Computed values

HISS run on SrCdOTe in P6_3mc, on the lattice of SrZnOTe finished: calculated smallest valence-to-conduction band gap at the same k-point = 2.699 eV
DFT (LDA) run on corundum-type In2O3 in R-3c, +0.75% biaxial strain in the (11-20) plane finished: calculated smallest valence-to-conduction band gap at the same k-point = 1.074 eV; vs experiment: unstrained In2O3 (Ia-3): band gap 2.6 eV
DFT (LDA) run on 8H-SiC in P63mc finished: calculated smallest valence-to-conduction band gap at the same k-point = 2.814 eV; vs experiment: SiC (3C, F-43m): smallest direct gap 6.0 eV (298 K)
rVV10 run on silicon monophosphide in C2/m, +1.5% uniaxial strain along [010] finished: calculated smallest valence-to-conduction band gap at the same k-point = 0.899 eV; vs experiment: unstrained SiP (Cmc21): band gap 1.71 eV
DFT-HSE06 run on foordite (tin niobate), -1.2% uniaxial strain along [100] finished: calculated smallest valence-to-conduction band gap at the same k-point = 2.623 eV
r2SCAN+rVV10 run on ScSb2Se2S2Br in C2/m, +2% uniaxial strain along [010] finished: calculated smallest valence-to-conduction band gap at the same k-point = 1.511 eV
DFT-HSE06 run on NaTl2GaF6 in P-3m1 finished: calculated smallest valence-to-conduction band gap at the same k-point = 6.119 eV
rSCAN run on carbon dioxide in P4_2/mnm, at 2 GPa finished: calculated smallest valence-to-conduction band gap at the same k-point = 7.712 eV
RS-DDH run on open-framework elemental silicon (Si24) finished: calculated smallest valence-to-conduction band gap at the same k-point = 1.015 eV; vs experiment: smallest direct gap 1.51 eV (single crystal, optical absorption)
DD-r2SCANH run on ZrO2 in P42/nmc, -2% biaxial strain in the (100) plane finished: calculated smallest valence-to-conduction band gap at the same k-point = 6.198 eV; vs experiment: ZrO2 (tetragonal, P42/nmc): smallest direct gap 5.87 eV (film, nanostructure, 5 nm layers in Al2O3 nanolaminate, Al2O3 absorption subtracted, optical transmission and reflection)
HSEsol run on Cd8S6SeTe in R3m finished: calculated smallest valence-to-conduction band gap at the same k-point = 0.400 eV
r2SCANh run on cubic dimagnesium silicide, +1.2% uniaxial strain along [001] finished: calculated smallest valence-to-conduction band gap at the same k-point = 2.857 eV, E(ε) − E(0) = 1.134 meV per atom, uniaxial stress (tension positive) = 1.470 GPa; vs experiment: unstrained Mg2Si (Fm-3m): smallest direct gap 2.17 eV (roughly, at 77 K, by reflectivity)